Simulation summary

formula, space group, system, theory, remark, calculated E_gap [eV], measured
ThOs2Si2, I4/mmm, -, r²SCAN+rVV10, -, 0.0, -
rhombohedral Au3KS2, "R-3m, rhombohedral", -, HSE06, -, 2.0, -
tetragonal Bi2PbO4Br2, "I4/mmm, tetragonal", -, r²SCANh, -, 0.9, -
cubic NiTlCl3, "Pm-3m, cubic", -, PBE0, -, 3.9, -
monoclinic BP4S3I3, "P21/m, monoclinic", -, r²SCAN+D4, -, 2.4, -
TlLuHgTe3, Cmcm, -, r²SCAN+rVV10, -, 1.1, -
AgOCN, P21/m, -, HSE06, -, 4.4, -
rhombohedral CuBiCs2I6, "R3m, rhombohedral", -, HSE06, -, 2.4, -
PtGeTe3, R3m, -, HSE06, -, 0.0, -
monoclinic AgTe2I, "P21, monoclinic", -, HSE06, -, 1.7, -
BaCu2Se2, Pnma, -, HSE06, -, 1.7, "band gap 1.8 eV (powder, 295 K, diffuse reflectance)"
chalcopyrite cadmium germanium phosphide, "I-42d, tetragonal", -, HSEsol, -, 1.8, band gap 1.72 eV (chalcopyrite)
monoclinic ordered RuSe0.5S1.5, "P21, monoclinic", -, HSE06, -, 1.5, -
tetragonal copper ferrite (CuFe2O4), "P4122, tetragonal", -, r²SCAN, -, 0.6, -
Ag2O3, Fdd2, -, r²SCAN+rVV10, -, 0.7, -
triclinic Cl6O4F8, "P-1, triclinic", -, r²SCAN+rVV10, -, 2.3, -
orthorhombic VCdO3, "Pnma, orthorhombic", -, HSE06, -, 2.8, -
orthorhombic ZnRb2O2, "Ibam, orthorhombic", -, HSE06, -, 3.6, -
As2O3, P21, -, HSE06, -, 4.6, As2O3 (phase not stated): band gap 4.0 eV
Ho4OsAg3, Im-3m, -, r²SCAN, 4f levels left out, 0.0, -
cubic PtRa, "Fm-3m, cubic", -, HSE06, -, 0.0, -
YOF, R-3m, no spin, HSE06+D3, -, 6.7, -
NaMgBO3, C2/c, -, HSE06, -, 5.7, -
trigonal ThK2F6, "P-31m, trigonal", -, PBE0, -, 9.3, -